Computed values

According to r²SCAN, perovskite MoCaO3 has a volume of 11.8 Å³/atom. Measurements on MoCaO3 (Pnma) find a volume of 11.84 Å³/atom (diffraction).
According to HSE06+D3, sulfuryl chloride (Fdd2) has a volume of 21.5 Å³/atom.
At the r²SCAN level, GaBe2CuTe4 (I-42m) shows a volume of 24.9 Å³/atom.
At the r²SCAN level, Tc2Re3Mo3Zr4 (Pm) shows a volume of 17.6 Å³/atom.
At the r²SCAN level, AlHgSbTe (Pmm2) shows a volume of 32.3 Å³/atom.
According to r²SCAN, GaZn2AgSe4 (I-4) has a volume of 23.8 Å³/atom.
At the r²SCAN level, Cu3Ge (I4/mmm) shows a volume of 12.3 Å³/atom.
According to r²SCAN, In8Hf2C (R-3m) has a volume of 23.0 Å³/atom.
At the r²SCAN level, MgB2C (Cmmm) shows a volume of 9.4 Å³/atom.
At the HSE06 level, Ti5Zr3Bi8O28 (P1) shows a volume of 13.8 Å³/atom.
At the PBEsol level, Zr4B6S (P63/mmc) shows a volume of 11.3 Å³/atom.
At the r2SCAN+rVV10 level, SbClF6 (C2/m) shows a volume of 15.5 Å³/atom.
At the r2SCAN+rVV10 level, SrHf3S6 (C2/m) shows a volume of 23.7 Å³/atom.
At the r²SCAN level, Mo2Sc (P63/mmc) shows a volume of 18.1 Å³/atom.
According to rev-vdW-DF2, W4N8H7 (R3m) has a volume of 8.4 Å³/atom.
At the r²SCAN level, PtCs3 (Pnma) shows a volume of 52.4 Å³/atom.
According to r²SCAN, W7Ti2La4O27 (Cmmm) has a volume of 13.2 Å³/atom.
According to r²SCAN, Ti4Ag3 (I4/mmm) has a volume of 17.1 Å³/atom.
According to PBEsol, MoZr4Si3 (I4/mcm) has a volume of 17.7 Å³/atom.
According to r²SCAN, LaNdRhIrO6 (Cm) has a volume of 12.2 Å³/atom.
At the r²SCAN level, Zn2Pt2SnO8 (Pnnm) shows a volume of 12.3 Å³/atom.
At the r2SCAN+rVV10 level, barium triselenide (P-421m) shows a volume of 28.2 Å³/atom. In experiments on it, the volume is 28.15 Å³/atom (diffraction).
According to r²SCAN, Re4NbN3 (P-6m2) has a volume of 11.3 Å³/atom.
According to r2SCAN+rVV10, chalcopyrite AgAlS2 (I-42d) has a volume of 21.0 Å³/atom. In the lab, it shows a volume of 20.80 Å³/atom (diffraction).